{"formula": "strontium hafnium niobium oxide (Sr3HfNb2O9)", "sg": "C2/c, no. 15", "xc": "r2SCAN", "E_f [eV per atom]": -3.25}
{"formula": "barium rhodium silicide (BaRhSi)", "sg": "P4/nmm, no. 129", "xc": "r2SCAN", "maximum local magnetic moment [μB]": 0.05, "magnetic polarization J [T]": 0.05, "abs((N_↑ − N_↓)/(N_↑ + N_↓)) at EF [%]": 49, "magnetic energy difference ΔE = E_other − EFM (lowest-energy other order) [meV per magnetic atom]": 19}
{"formula": "Ga4SeS5", "sg": "Pmm2, no. 25", "xc": "G₀W₀@r2SCAN", "calculated minimum direct gap minus fundamental gap from G0W0, excluding exciton binding [eV]": 0.00}
{"formula": "TiCoP", "sg": "P-62m", "xc": "r2SCAN", "G [GPa]": 127, "E [GPa]": 319}
{"formula": "gadolinium iron silicide (GdFe2Si2)", "sg": "I4/mmm, no. 139", "xc": "r2SCAN+rVV10", "mass per unit volume [g cm⁻³]": 6.91, "E_compound − E_competing phases [meV atom⁻¹]": -50, "cohesive energy [eV per atom]": 5.32, "D(EF) [per eV per atom]": 0.26}
{"formula": "potassium copper zirconium telluride (KCuZrTe3)", "sg": "Cmcm, no. 63", "xc": "PBE", "calculated bandgap [eV]": 0.00}
{"formula": "cubic SrSnO3", "experiment": "SrSnO3 (Pnma): optical gap = 3.88 eV (298 K, direct allowed transition, undoped, UV-visible absorption)", "xc": "HSE06", "calculated bandgap [eV]": 3.21}
{"formula": "RaCu2Si2", "sg": "I4/mmm", "xc": "r2SCAN", "V/N [A^3/atom]": 21.5}
{"formula": "lanthanum aluminum boride (La3Al4B12)", "sg": "I4/mmm, no. 139", "xc": "PBE", "incompressibility [GPa]": 127}
{"formula": "Mo2B4C", "sg": "P6_3/mmc, no. 194", "xc": "r2SCAN", "magnetic moment per atom [μB per atom]": 0.00}
{"formula": "mercury beryllium fluoride (HgBeF4)", "sg": "Fddd, no. 70", "xc": "r2SCAN+rVV10", "magnetic moment per atom [μB per atom]": 0.00}
{"formula": "CeRh4B4", "sg": "P42/nmc", "xc": "r2SCAN", "mass per unit volume [g cm⁻³]": 9.30, "E_compound − E_competing phases [meV atom⁻¹]": 48, "cohesive energy [eV per atom]": 6.21, "D(EF) [per eV per atom]": 0.51}
{"formula": "cobalt gallium nitride (CoGaN2)", "sg": "I-42d, no. 122", "xc": "r2SCAN", "E_f [eV per atom]": -0.09}
{"formula": "LiSc2Ag intermetallic", "sg": "P4/nmm, no. 129", "xc": "PBE", "maximum local magnetic moment [μB]": 0.19, "magnetic polarization J [T]": 0.06, "abs((N_↑ − N_↓)/(N_↑ + N_↓)) at EF [%]": 4, "magnetic energy difference ΔE = E_other − EFM (lowest-energy other order) [meV per magnetic atom]": 1}
{"formula": "CsCl-type LuCd", "sg": "Pm-3m", "xc": "r2SCAN", "mass per unit volume [g cm⁻³]": 9.87, "E_compound − E_competing phases [meV atom⁻¹]": -104, "cohesive energy [eV per atom]": 3.02, "D(EF) [per eV per atom]": 0.60}
{"formula": "HfOs3 intermetallic", "sg": "Pm-3m, no. 221", "xc": "PBE", "mass per unit volume [g cm⁻³]": 19.79, "E_compound − E_competing phases [meV atom⁻¹]": 274, "cohesive energy [eV per atom]": 7.97, "D(EF) [per eV per atom]": 1.29}
{"formula": "vanadium chromium iridium silicide (V3Cr2IrSi2)", "sg": "Pmm2, no. 25", "case": "spin-unpolarized", "xc": "r2SCAN", "E_f [eV per atom]": -0.45}
{"formula": "FeNiAl2 intermetallic", "sg": "Fm-3m, no. 225", "xc": "PBE", "magnetic moment per atom [μB per atom]": 0.00}
{"formula": "BaNiIn2 intermetallic", "sg": "Cmcm, no. 63", "xc": "r2SCAN", "incompressibility [GPa]": 47}
{"formula": "Fe2(SO4)2F3", "sg": "P-1, no. 2", "xc": "r2SCAN+U", "E_f [eV per atom]": -1.69}
{"formula": "LiMo2BO8", "sg": "Pc", "xc": "r2SCAN", "mass per unit volume [g cm⁻³]": 3.93, "E_compound − E_competing phases [meV atom⁻¹]": 36, "cohesive energy [eV per atom]": 5.69}
{"formula": "thallium chloride (TlCl2)", "sg": "I4_1/a, no. 88", "xc": "r2SCAN", "magnetic moment per atom [μB per atom]": 0.00}
{"formula": "GaAsO4", "sg": "I41md", "experiment": "GaAsO4 (P3121): formation enthalpy = -240.6 kcal/mol (298 K)", "xc": "r2SCAN", "E_f [eV per atom]": -1.60}
{"formula": "rocksaline MgWN2", "xc": "PBE", "incompressibility [GPa]": 258}
{"formula": "praseodymium ruthenium indium boride (PrRu2In2B)", "sg": "P4/mmm, no. 123", "xc": "PBE", "V/N [A^3/atom]": 18.8}
{"formula": "lanthanum cobalt nickel boride (LaCo2Ni2B4)", "sg": "P4_2, no. 77", "xc": "PBE", "mass per unit volume [g cm⁻³]": 7.05, "cohesive energy [eV per atom]": 5.82, "D(EF) [per eV per atom]": 0.63}
{"formula": "tantalum ruthenium phosphide (TaRuP)", "sg": "F-43m, no. 216", "xc": "r2SCAN", "magnetic moment per atom [μB per atom]": 0.00}
{"formula": "KBiClF6", "sg": "Cm", "xc": "r2SCAN", "V/N [A^3/atom]": 21.3}
{"formula": "K2Cd(N3)4", "sg": "I-42m", "xc": "r2SCAN", "V/N [A^3/atom]": 30.0}
{"formula": "chalcopyrite-type LiPN2", "xc": "PBE", "mass per unit volume [g cm⁻³]": 2.88, "cohesive energy [eV per atom]": 4.70}
{"formula": "CsCl-type PuRu", "sg": "Pm-3m, no. 221", "experiment": "density = 14.87 g/cm³ (CsCl type, from X-ray cell)", "xc": "PBE", "mass per unit volume [g cm⁻³]": 14.79, "E_compound − E_competing phases [meV atom⁻¹]": 8, "cohesive energy [eV per atom]": 5.18, "D(EF) [per eV per atom]": 2.83}
{"formula": "brownmillerite Sr2MnGaO5", "experiment": "ordered moment = 3.16 μB (for Mn, neutron powder diffraction)", "xc": "r2SCAN+U+rVV10", "maximum local magnetic moment [μB]": 3.24, "magnetic polarization J [T]": 0.00, "magnetic energy difference ΔE = E_other − EFM (lowest-energy other order) [meV per magnetic atom]": -34}